Calculations on SbTe [Fm-3m] with PBEsol yield a volumetric mass density of 6.890 g/cm³, a ⟨dNN⟩ of 3.109 Å, a unit-cell edge length a of 6.218 Å and an avg. NN distance at the Sb site (6 neighbors) of 3.109 Å.
Calculations on Pb2HfTiO6 [Pmm2] with PBEsol yield a volumetric mass density of 9.138 g/cm³, a ⟨dNN⟩ of 2.039 Å, a unit-cell edge length a of 4.019 Å, a unit-cell parameter b of 7.937 Å, a c lattice constant of 4.197 Å and an avg. NN distance at the Hf site (6 neighbors) of 2.073 Å.
Calculations on TaW [R-3m] with r2SCAN yield a volumetric mass density of 17.39 g/cm³, a ⟨dNN⟩ of 2.833 Å, a unit-cell edge length a of 2.833 Å, a c lattice constant of 15.03 Å and an avg. NN distance at the Ta site (12 neighbors) of 2.912 Å.
With PBEsol, we obtain for calcium acetylide-II a volumetric mass density of 2.274 g/cm³, a ⟨dNN⟩ of 1.687 Å, a unit-cell edge length a of 6.530 Å, a unit-cell parameter b of 4.086 Å, a c lattice constant of 7.300 Å and an angle between the a and c axes of the conventional cell of 106.0 degrees. When CaC2 (C2/c) is measured, the density is 2.17 g/cm³ (II, X-ray density) and a = 6.6, b = 4.19, c = 7.31 Å (83 K, on the paper's own axes).